Calculated properties

formula  space group  case  functional  result  experiment
MnCr2SiSe6  R3  (0001) in-plane biaxial strain of +1%  r²SCAN  max. atomic spin moment ms 4.417 μB; elastic strain energy 1.837 meV/atom; mean in-plane stress σ∥ (positive = tensile) 1.404 GPa  -
Y2Co5Sb2  P4/mmm  -  LDA  density of states within about 0.2 eV of the Fermi energy 1.030 states/eV per atom; electron spin polarization in an energy window around EF -63.55 %; isotropic shear modulus μ (Hill approximation) 26.11 GPa; Hill Young's modulus EH 73.44 GPa; second-order elastic constant C11 146.4 GPa; second-order elastic constant C12 114.8 GPa  -
AlB2-type ZrB2  P6/mmm  -1% uniaxial strain along [1-100]  HSE06  density of states within about 0.2 eV of the Fermi energy 0.081 states/eV per atom; elastic strain energy 1.916 meV/atom; σ_uniaxial (tensile > 0) -6.051 GPa  -
H3Se2  P1  -  r2SCAN+D3(BJ)  bulk modulus B 10 GPa  -
ordered ZrSnS2.5Se1.5  P3m1  -  r2SCAN+D3(BJ)  electron effective mass m* 0.56 m₀  -
BaZnO2  P3121  -2.4% biaxial strain in the (10-10) plane  HSE06  V/N 16.5 Å3/atom  unstrained BaZnO2 (P3121): volume = 16.84 Å³/atom (diffraction)
SnSiTe3  P-31m  (0001) in-plane biaxial strain of +0.75%  r2SCAN+rVV10  out-of-plane strain ε⊥ for the (0001) orientation -0.718 %  -
ε-TiO  -  -  MACE-MPA-0 (machine-learned potential)  formation energy per atom -2.52 eV atom⁻¹  TiO (phase not stated): formation enthalpy = -519.7 kJ/mol (298 K)